AcKCl$_4$ [No. 227] by r2SCAN (remark: doubtful) -> directional harmonic mean hole mass ⟨1/m$_h$*⟩⁻¹ 5.420 m_0
CH$_4$N$_2$Se [No. 113] by LDA -> directional harmonic mean hole mass ⟨1/m$_h$*⟩⁻¹ 1.846 m_0
Mg$_2$SrP$_2$O$_8$ [No. 160] by PBEsol (remark: doubtful) -> directional harmonic mean hole mass ⟨1/m$_h$*⟩⁻¹ 3.997 m_0
Al$_4$In$_2$As$_5$Sb [No. 156], -0.5% biaxial strain in the (0001) plane by PBEsol -> directional harmonic mean hole mass ⟨1/m$_h$*⟩⁻¹ 0.208 m_0, strain energy 0.560 meV atom⁻¹, direction-averaged in-plane stress σ$_{ip}$ (positive for tension) -0.688 GPa
ZnCu$_2$SiS$_2$Se$_2$ [No. 42], at 12 GPa by PBEsol -> directional harmonic mean hole mass ⟨1/m$_h$*⟩⁻¹ 0.386 m_0
HgN$_4$H$_8$Cl$_2$ [No. 12] by PBEsol+D3 (remark: doubtful) -> directional harmonic mean hole mass ⟨1/m$_h$*⟩⁻¹ 2.005 m_0
Sr$_2$Ba$_2$Se$_3$Te [No. 139] by GLLB-SC (remark: doubtful) -> directional harmonic mean hole mass ⟨1/m$_h$*⟩⁻¹ 0.492 m_0
Sr3TiSnO7 [I4mm] by r2SCAN+rVV10 -> directional harmonic mean hole mass ⟨1/m$_h$*⟩⁻¹ 1.443 m_0
Li4HF3 [Pm-3m], +1.5% uniaxial strain along [111], other dimensions held by LDA -> directional harmonic mean hole mass ⟨1/m$_h$*⟩⁻¹ 1.838 m_0, strain energy 0.195 meV atom⁻¹, uniaxial normal stress (compression negative) 2.282 GPa
Zn$_2$PbCs$_2$S$_4$ [No. 12] by LDA -> directional harmonic mean hole mass ⟨1/m$_h$*⟩⁻¹ 1.157 m_0
MoSnCu$_6$S$_8$ [No. 216], at 8 GPa by r2SCAN -> directional harmonic mean hole mass ⟨1/m$_h$*⟩⁻¹ 0.486 m_0
moganite (SiO$_2$) by r2SCAN -> directional harmonic mean hole mass ⟨1/m$_h$*⟩⁻¹ 3.081 m_0
ZnPb$_3$Se$_2$Te$_2$ [No. 166] by r2SCAN (remark: doubtful: the gap is so narrow that the bands may be inverted) -> directional harmonic mean hole mass ⟨1/m$_h$*⟩⁻¹ 0.192 m_0
Cd$_2$MgTe$_3$ [No. 9], -0.5% uniaxial strain along [010] by LDA -> directional harmonic mean hole mass ⟨1/m$_h$*⟩⁻¹ 0.259 m_0
NiAs-type BeSe, at 6 GPa by PBEsol -> directional harmonic mean hole mass ⟨1/m$_h$*⟩⁻¹ 0.391 m_0
Ga$_2$Sc$_2$YN$_5$ [No. 160] by r2SCAN -> directional harmonic mean hole mass ⟨1/m$_h$*⟩⁻¹ 0.554 m_0
BS [No. 42], on the lattice of BSe by r2SCAN+rVV10 -> directional harmonic mean hole mass ⟨1/m$_h$*⟩⁻¹ 1.082 m_0, 50th-percentile optical transition energy 6.888 eV; vs lab value: unstrained BS (R-3m): hole mass = 0.93 m_e (in the basal plane, 295 K, micro-ARPES)
Ga$_6$PAs$_5$ [No. 5], +3% uniaxial strain along [100] by r2SCAN -> directional harmonic mean hole mass ⟨1/m$_h$*⟩⁻¹ 0.129 m_0, strain energy 6.765 meV atom⁻¹, uniaxial normal stress (compression negative) 3.243 GPa
Sr4MgSe5 [I4/mmm], on the lattice of Sr4MgS5 by PBEsol -> directional harmonic mean hole mass ⟨1/m$_h$*⟩⁻¹ 0.392 m_0
LiNa$_3$Se$_4$ [No. 38] by PBEsol (remark: doubtful) -> directional harmonic mean hole mass ⟨1/m$_h$*⟩⁻¹ 1.984 m_0
MoW$_3$S$_7$Te [No. 156] by SOGGA -> directional harmonic mean hole mass ⟨1/m$_h$*⟩⁻¹ 1.162 m_0
C$_{16}$H$_{10}$HgN$_4$O$_2$ [No. 2] by r2SCAN+D3(BJ) -> directional harmonic mean hole mass ⟨1/m$_h$*⟩⁻¹ 1.753 m_0, polycrystalline shear modulus in the Voigt-Reuss-Hill approximation 6.98 GPa, Young's modulus (Voigt–Reuss–Hill average) 18.35 GPa, isotropic Poisson ratio (VRH) 0.314
SrGeF [No. 166] by PBEsol+D3 -> directional harmonic mean hole mass ⟨1/m$_h$*⟩⁻¹ 1.030 m_0, polycrystalline shear modulus in the Voigt-Reuss-Hill approximation 37.08 GPa, Young's modulus (Voigt–Reuss–Hill average) 92.74 GPa, C$_{11}$ 116.7 GPa, C$_{12}$ 44.44 GPa
C18H14O2S2 [P-1], at 4 GPa by r2SCAN+D3(BJ)-ATM (remark: doubtful) -> directional harmonic mean hole mass ⟨1/m$_h$*⟩⁻¹ 1.241 m_0
Al8P7As [Fmm2] by r2SCAN -> directional harmonic mean hole mass ⟨1/m$_h$*⟩⁻¹ 0.354 m_0
HfO3 [Cmcm], +1% biaxial strain in the (010) plane, other dimensions held by r2SCAN+D3(BJ) (remark: doubtful) -> directional harmonic mean hole mass ⟨1/m$_h$*⟩⁻¹ 3.357 m_0
CsAlS2 [C2/c], -2.25% uniaxial strain along [010] by r2SCAN -> directional harmonic mean hole mass ⟨1/m$_h$*⟩⁻¹ 2.016 m_0, strain energy 1.078 meV atom⁻¹, uniaxial normal stress (compression negative) -0.457 GPa
SnCs$_4$O$_4$ [No. 12] by N12 (remark: doubtful) -> directional harmonic mean hole mass ⟨1/m$_h$*⟩⁻¹ 3.523 m_0
WO$_3$ [No. 113], +0.5% biaxial strain in the (110) plane by PBEsol (remark: doubtful) -> directional harmonic mean hole mass ⟨1/m$_h$*⟩⁻¹ 1.675 m_0
Ruddlesden–Popper Ti$_2$Sr$_3$O$_7$ by r2SCAN-L -> directional harmonic mean hole mass ⟨1/m$_h$*⟩⁻¹ 1.447 m_0
Ca$_2$AsN$_3$ [No. 36] by r2SCAN -> directional harmonic mean hole mass ⟨1/m$_h$*⟩⁻¹ 2.619 m_0
SnCl$_3$Br [No. 31], at 0.5 GPa by LDA -> directional harmonic mean hole mass ⟨1/m$_h$*⟩⁻¹ 1.987 m_0